| Formula | Symmetry | Case | experiment | Functional | Remark | Result |
|---|---|---|---|---|---|---|
| chalcopyrite MgSiSb₂ | - | - | - | r2SCAN | - | directionally averaged hole effective mass (harmonic mean) 0.196 m_0 |
| Mg₂SiGeO₆ | Amm2, no. 38 | (2,2) superlattice | - | r2SCAN | - | directionally averaged hole effective mass (harmonic mean) 2.014 m_0 |
| ordered In₀.₅Ga₀.₅P | Cmmm, no. 65 | (3,3) superlattice | - | r2SCAN | - | directionally averaged hole effective mass (harmonic mean) 0.287 m_0 |
| Na₂Sr₂ZnHgBi₂ | P4̄m2, no. 115 | (3,3) superlattice | - | r2SCAN | - | directionally averaged hole effective mass (harmonic mean) 0.230 m_0 |
| Li₂Lu₂Pd₂SiGe | R3m, no. 160 | (1,1) superlattice | - | PBEsol | doubtful | directionally averaged hole effective mass (harmonic mean) 0.242 m_0 |
| Na₂SrSeS | P3̄m1, no. 164 | (2,2) superlattice | - | PBEsol | - | directionally averaged hole effective mass (harmonic mean) 0.697 m_0 |
| Ag₂AlGaS₄ | P3m1, no. 156 | (1,1) superlattice | - | r2SCAN | - | directionally averaged hole effective mass (harmonic mean) 0.640 m_0 |
| zinc metasilicate | R3c, no. 161 | - | - | mTASK | - | directionally averaged hole effective mass (harmonic mean) 1.867 m_0; median photon energy of the optical transitions 14.90 eV |
| Mg₄ZnHgAs₄ | P3m1, no. 156 | (1,1) superlattice | - | r2SCAN | - | directionally averaged hole effective mass (harmonic mean) 0.257 m_0; median photon energy of the optical transitions 3.523 eV |
| cadmium germanium nitride | I4̄2d, no. 122 | - | - | PBEsol+D3(BJ) | doubtful | directionally averaged hole effective mass (harmonic mean) 1.105 m_0 |
| BaSrMg2P2H2 | P3m1 | 1 + 1 superlattice | - | r2SCAN | - | directionally averaged hole effective mass (harmonic mean) 0.611 m_0 |
| CsRbZn2Sb2 | P-3m1 | - | - | SCAN+rVV10 | - | directionally averaged hole effective mass (harmonic mean) 0.073 m_0 |
| Be₈CoIrAl₂ | P4̄m2, no. 115 | (1,1) superlattice | - | LMBJ | doubtful | directionally averaged hole effective mass (harmonic mean) 0.294 m_0 |
| LiLa₂AuO₂S₂ | P4̄m2, no. 115 | - | - | HSE06 | - | directionally averaged hole effective mass (harmonic mean) 0.644 m_0 |
| Rb₂Pb₂AsBi | P3m1, no. 156 | - | - | LAK | - | directionally averaged hole effective mass (harmonic mean) 0.490 m_0; median photon energy of the optical transitions 2.325 eV |
| Cs3Rb3TeSe5 | P31m | 1 + 1 superlattice | - | rMGGAC | doubtful | directionally averaged hole effective mass (harmonic mean) 2.270 m_0 |
| CsKCAs₂ | Cm, no. 8 | (1,1) superlattice | - | PBEsol | doubtful | directionally averaged hole effective mass (harmonic mean) 1.064 m_0 |
| Rh₂PtTi₂Al₂ | P2₁/m, no. 11 | (2,2) superlattice | - | HSE06 | - | directionally averaged hole effective mass (harmonic mean) 1.440 m_0 |
| La₂AgAuO₄ | P2, no. 3 | (2,2) superlattice | - | SG4 | - | directionally averaged hole effective mass (harmonic mean) 0.711 m_0 |
| Sc₃InSe₆ | R3, no. 146 | - | - | MGGAC | - | directionally averaged hole effective mass (harmonic mean) 0.439 m_0 |
| GdLuO3 | P-3m1 | 2 + 2 superlattice | - | MVS | - | directionally averaged hole effective mass (harmonic mean) 1.017 m_0; max. atomic spin moment ms 6.749 μB |
| post-perovskite calcium metastannate | - | - | - | TPSS | doubtful | directionally averaged hole effective mass (harmonic mean) 1.240 m_0 |
| Ba2SrMgSe2S2 | Pm | 3 + 3 superlattice | - | BEEF-vdW | - | directionally averaged hole effective mass (harmonic mean) 0.653 m_0 |
| LaAlTe₂ | Pm, no. 6 | - | - | M11-L | - | directionally averaged hole effective mass (harmonic mean) 0.359 m_0 |
| stannic sulfide | I4̄2d, no. 122 | - | - | GLLB-SC | - | directionally averaged hole effective mass (harmonic mean) 0.794 m_0 |
| Mg₂Zn₂SSe₃ | Fmm2, no. 42 | (3,3) superlattice | - | r2SCAN | - | directionally averaged hole effective mass (harmonic mean) 0.633 m_0 |
| BaLiAs | Cmcm | - | - | LDA | - | directionally averaged hole effective mass (harmonic mean) 0.366 m_0 |
| NaSrHgBi | F4̄3m, no. 216 | - | - | r2SCAN | - | directionally averaged hole effective mass (harmonic mean) 0.272 m_0 |
| FrCsPtH₂ | I4mm, no. 107 | (3,3) superlattice | - | vdW-DF2 | doubtful | directionally averaged hole effective mass (harmonic mean) 3.058 m_0 |
| Ba₃STeSe | P2/c, no. 13 | (2,2) superlattice | - | WC | - | directionally averaged hole effective mass (harmonic mean) 0.415 m_0 |
| 2H-copper(I) aluminate | - | - | CuAlO2 (delafossite 3R, R-3m): hole mass 0.6 m_e (single crystal, in the basal plane, 300 K, ARPES) | WC | doubtful | directionally averaged hole effective mass (harmonic mean) 4.726 m_0 |
| RbKH₂S₂O₆ | P1̄, no. 2 | (2,2) superlattice | - | r2SCAN | doubtful | directionally averaged hole effective mass (harmonic mean) 4.890 m_0 |